Calculated properties

Task: estimate the rev-vdW-DF2 result for monoclinic LiCrGe2O6 (P2_1/c, no. 14).
Answer: elastic constant C33 164 GPa, elastic constant C44 56.5 GPa and elastic constant C66 63.9 GPa

Task: estimate the r2SCAN0 result for green phase BaDy2CuO5 (remark: 4f levels left out).
Answer: computed bandgap energy 5.25 eV

Task: estimate the r2SCAN+D3 result for celestite (strontium sulphate).
Answer: formation energy per atom -2.47 eV atom⁻¹
In the lab, it shows a formation enthalpy of -1450 kJ/mol, or -2.51 eV per atom (at 298 K).

Q: What does vdW-DF2 give for α-sodium iridate?
A: The m_spin(Ir) is 0.47 μ_B.
In experiments on Na2IrO3 (C2/m), the ordered moment is 0.22 μB (for Ir, at a low temperature, by neutron diffraction, on a single crystal).

Task: estimate the revPBE+D3 result for 1T-TiSe2 (P-3m1).
Answer: elastic constant C33 87.4 GPa, elastic constant C44 31.6 GPa and elastic constant C66 49.5 GPa
When it is measured, the C33 is 39 GPa, the C44 is 14.3 GPa (trigonal, single crystal, inelastic neutron scattering) and the C66 is 39 GPa (trigonal, single crystal, inelastic neutron scattering).

Task: estimate the HSE06, corrected for spin-orbit coupling result for KOs2O6 (Fd-3m).
Answer: formation energy per atom -1.09 eV atom⁻¹

Task: estimate the optB88-vdW result for CrB-type ZrNi.
Answer: atomic volume 16.7 Å³/atom
Measurements on ZrNi (Cmcm) find a volume of 16.65 Å³/atom (diffraction).

Q: What does G0W0 from r2SCAN give for tetragonal cadmium telluromolybdate (P-42_1m, no. 113) (on the r2SCAN+rVV10 structure)?
A: The computed bandgap energy is 4.98 eV.
In the lab, CdMoTeO6 (P-421m) shows a band gap of 3.59 eV (tetragonal).

Q: What does revPBE give for TlCr5Se8 (C2/m)?
A: The atomic volume is 22.5 Å³/atom.
Experiment gives TlCr5Se8 (C2/m) a volume of 20.76 Å³/atom (diffraction).

Q: What does r2SCAN+D3 give for manganese(II) titanate-I (remark: D3 may have made this false; with HSE06's ε∞)?
A: The top Γ-point phonon frequency ν_max with the long-range dipole-dipole (LO-TO) correction is 771 cm^-1.

Task: estimate the RPBE result for trigonal bismuth telluride iodide (P3m1, no. 156) (remark: it relaxed far from the starting structure).
Answer: top Γ-point phonon frequency ν_max with the long-range dipole-dipole (LO-TO) correction 142 cm^-1

Task: estimate the DFT-r2SCAN result for CaC2-type lanthanum carbide.
Answer: atomic volume 17.3 Å³/atom
Experimentally, it has a volume of 16.95 Å³/atom (diffraction).

Task: estimate the HSEsol result for tetragonal ADA (I-42d, no. 122).
Answer: a 7.450 Å and cell parameter along the c axis 8.087 Å
When it is measured, a = 7.702, c = 7.715 Å (diffraction).

Q: What does MACE-MPA-0 (a learned potential that was trained on PBE), at its own relaxed structure and not DFT's give for orthorhombic barium dibromide?
A: The atomic volume is 35.6 Å³/atom.
Experimentally, it has a volume of 33.90 Å³/atom (diffraction).

Q: What does vdW-DF2 give for hematite (iron sesquioxide)?
A: The bulk modulus B0 is 153 GPa.
Measurements on it find a bulk modulus of 206.6 GPa (corundum).

Task: estimate the OFR2 result for orthorhombic silicon monophosphide.
Answer: a 3.511 Å, b 20.487 Å and cell parameter along the c axis 14.005 Å
In experiments on it, a = 3.526, b = 20.563, c = 13.666 Å (single crystal, 293 K, single-crystal X-ray diffraction, on the paper's own axes).

Task: estimate the DFT-HSE06 result for type-I clathrate Ba4Cu3Ge20.
Answer: formation energy per atom -0.29 eV atom⁻¹

Task: estimate the LC-ωPBE result for orthorhombic Ba2BiInSe5 (Cmc2_1, no. 36) (on the r2SCAN+rVV10 structure).
Answer: computed bandgap energy 6.05 eV
As measured, it has an optical gap of 1.4 eV (powder, 298 K, diffuse reflectance).

Q: What does B3LYP give for CsGeI3 (R3m) (remark: it relaxed far from the starting structure)?
A: The atomic volume is 51.0 Å³/atom.
In experiments on it, the volume is 42.79 Å³/atom (293 K, diffraction).

Task: estimate the revPBE+D3 result for chalcopyrite copper indium disulfide (remark: without LO-TO splitting).
Answer: highest-frequency Γ mode without LO–TO splitting 330 cm^-1
Experiment gives CuInS2 (I-42d) a highest zone-centre phonon of 328 cm⁻¹ (infrared spectroscopy).

Q: What does revPBE give for trigonal lithium strontium aluminum fluoride (P-31c, no. 163)?
A: The a is 5.243 Å and the cell parameter along the c axis is 10.453 Å.
In the lab, it shows a = 5.084, c = 10.21 Å (LiCaAlF6 type).

Task: estimate the revPBE result for table salt.
Answer: top Γ-point phonon frequency ν_max with the long-range dipole-dipole (LO-TO) correction 234 cm^-1 and longitudinal-optical (LO) phonon frequency at the Brillouin zone center 234 cm^-1
In the lab, it shows a zone-centre LO phonon of 264 cm⁻¹ (NaCl structure, 80 K, inelastic neutron scattering).

Q: What does HSE06+D3 give for orthorhombic LuFeO3?
A: The atomic volume is 10.7 Å³/atom.
As measured, LuFeO3 (Pnma) has a volume of 10.94 Å³/atom (diffraction).

Task: estimate the DFT-PBE result for cubic perovskite potassium niobium oxide.
Answer: computed bandgap energy 1.53 eV

Q: What does PBE0 give for orthorhombic CuSe3Br (Pmna, no. 53)?
A: The elastic constant C33 is 43.6 GPa, the elastic constant C44 is 12.4 GPa and the elastic constant C66 is 5.5 GPa.

Q: What does r2SCAN+rVV10 give for CeAl2 (Fd-3m)?
A: The atomic volume is 21.0 Å³/atom.
As measured, CeAl2 (Fd-3m) has a volume of 21.74 Å³/atom (diffraction).

Q: What does revTPSS give for YAG (yttrium aluminum garnet)?
A: The bulk modulus B0 is 179 GPa.
Experiment gives it a bulk modulus of 185 GPa (single crystal, 295 K, from measured single-crystal elastic constants).

Task: estimate the RPBE result for rock-salt AgBr (Fm-3m).
Answer: atomic volume 26.9 Å³/atom
When it is measured, the volume is 24.07 Å³/atom (diffraction).

Task: estimate the HSEsol result for cubic cesium trichlorostannate (Pm-3m, no. 221).
Answer: a 5.519 Å
When CsSnCl3 (Pm-3m) is measured, a = 5.504 Å (diffraction).

Task: estimate the G0W0 from r2SCAN result for tetragonal CsPb2Br5 (on the r2SCAN+rVV10 structure).
Answer: computed lowest direct bandgap 5.05 eV

Q: What does BEEF-vdW give for orthorhombic CsPbBr3 (Pnma)?
A: The polycrystalline shear modulus G is 6.32 GPa, the isotropic Young's modulus is 16.8 GPa, the Poisson's ratio of a randomly oriented polycrystal is 0.330, the elastic constant C11 is 25.0 GPa, the elastic constant C12 is 10.5 GPa and the elastic constant C13 is 15.4 GPa.
Experimentally, it has a Young's modulus of 15.8 GPa.

Task: estimate the r2SCAN+rVV10 result for cubic vanadium mononitride.
Answer: a 4.138 Å
As measured, VN (Fm-3m) has a = 4.14 Å (cF8).